With HSE06 hybrid DFT, we obtain for Ga14Se7Bi2Te12 (No. 1) (intermediate pair configuration) a calculated widest gap near the Fermi level of 1.452 eV and a calculated gap between filled and empty levels of 0.000 eV.

Calculations on Rh2NiAl4 (11-20) (No. 166) (slab thickness = 10.3 Å) with r2SCAN meta-GGA yield a work function of 4.79 eV.

With DFT (PBEsol), we obtain for Mg2OS (No. 122) a formation energy of -1.99 eV per atom.

With r2SCAN meta-GGA, we obtain for Nb2NiGe2 (C2/m) a density of states within about 0.2 eV of the Fermi level of 0.267 states/eV per atom.

Calculations on MgCd2S2Te (No. 156) with DFT (PBEsol) yield a calculated gap between filled and empty levels of 0.137 eV.

With DFT-LDA, we obtain for the (110) surface of Ti2MoCu (Fm-3m) (8.7 Å film) a work function of 4.60 eV.

Calculations on ordered Hf0.5Zr0.5Ag (110) (No. 99) (slab thickness = 12.1 Å) with WC yield a work function of 3.87 eV.

Calculations on a neutral In-on-Sn antisite (site 2 of 3) in Sr2InRh3Sn4 (P-4m2) (30-atom cell, from the pure elements) with DFT (PBEsol) yield a formation energy of 0.43 eV.

Calculations on Cl substituting for B in TaB (Cmcm) (12.5% Cl) with r2SCAN meta-GGA yield a lattice constant a of 3.326 Å, a lattice constant b of 9.041 Å, a lattice constant c of 3.197 Å, a mean distance from the doped site to its 2 nearest neighbours of 2.309 Å and a change in volume per atom of 6.730 %.

With r2SCAN meta-GGA, we obtain for Cs2PSe5 (No. 2) a lattice constant a of 7.500 Å, a lattice constant b of 7.615 Å and a lattice constant c of 10.32 Å.

With DFT (PBEsol), we obtain for Ru3OsP2O10 (C2/m) a density of states within about 0.4 eV of the Fermi level of 0.197 states/eV per atom and an energy of mixing from Os2PO5 and Ru2PO5 in the I41/amd structure of -4.347 meV/atom.

Calculations on Ge2SbTe4 (No. 12) with HSE06 hybrid DFT (remark: doubtful: it includes the strain energy of another functional's geometry) yield a formation energy of -0.01 eV per atom.

Calculations on a Nb substitutional (Nb_Bi) in rhombohedral Bi (site fraction 1/32) with r²SCAN+SOC yield a density of states within about 0.4 eV of the Fermi level of 0.358 states/eV per atom.

Calculations on a neutral Ti-site vacancy (V_Ti) (site 1 of 2) in Ti4GaC2S (No. 187) (32 atoms per supercell, pure elements as reference) with DFT-LDA (remark: doubtful: it includes the strain energy of another functional's geometry) yield a formation energy of 5.39 eV.

Calculations on a B-for-C substitution (B_C) (site 1 of 3) in Si4C3Ge (No. 31) (site fraction 1/12) with DFT (PBEsol) yield a substitution energy of -0.02 eV.

Calculations on neutral interstitial O (O_i) in SrW4O12 (No. 229) (34 atoms per supercell, pure elements as reference) with DFT-LDA (remark: doubtful: it includes the strain energy of another functional's geometry) yield a formation energy of 3.93 eV.

Calculations on the (010) surface of La6CuSe5 (C2/m) (19.1 Å film) with r2SCAN meta-GGA yield a work function of 2.59 eV.

Calculations on CaPtSi (No. 62) with r²SCAN+SOC yield a density of states within about 0.4 eV of the Fermi level of 0.410 states/eV per atom.

Experiment gives KSnF3 (P-1) a volume of 19.00 Å³/atom (293 K, diffraction). Calculations on KSnF3 (No. 148) with r2SCAN meta-GGA yield a volume of 19.3 Å³ per atom.

With HSEsol, we obtain for La2TiZnBiAsO2 (No. 24) (remark: doubtful: it includes the strain energy of another functional's geometry) an energy of mixing from La2TiZnAs2O2 and La2TiZnBi2O2 in the P-4m2 structure of 17.75 meV/atom.

With HSE06+D3(BJ), we obtain for a neutral Hf-site vacancy (V_Hf) in HfTaSe (No. 129) (24-atom simulation cell) a density of states within about 0.4 eV of the Fermi level of 0.430 states/eV per atom.

Calculations on Ge substituting for O in hexagonal LiO (P63/mmc) (1 in 16) with DFT-LDA yield a net spin moment of the cell of 0.001 μB and a largest spin moment on one atom of 0.000 μB.

With r2SCAN meta-GGA, we obtain for Y4N2STe2 (No. 12) a lattice constant a of 13.88 Å, a lattice constant b of 4.022 Å, a lattice constant c of 10.44 Å, a density of 5.097 g/cm³, a mean distance to the nearest neighbour of 2.439 Å and a β of the conventional cell of 131.4 °.

With r²SCAN+SOC, we obtain for a neutral Ag antisite on the Pt site (Ag_Pt) in Sc3Pt2Ag3 (No. 157) (24-atom simulation cell) a density of states within about 0.4 eV of the Fermi level of 0.557 states/eV per atom.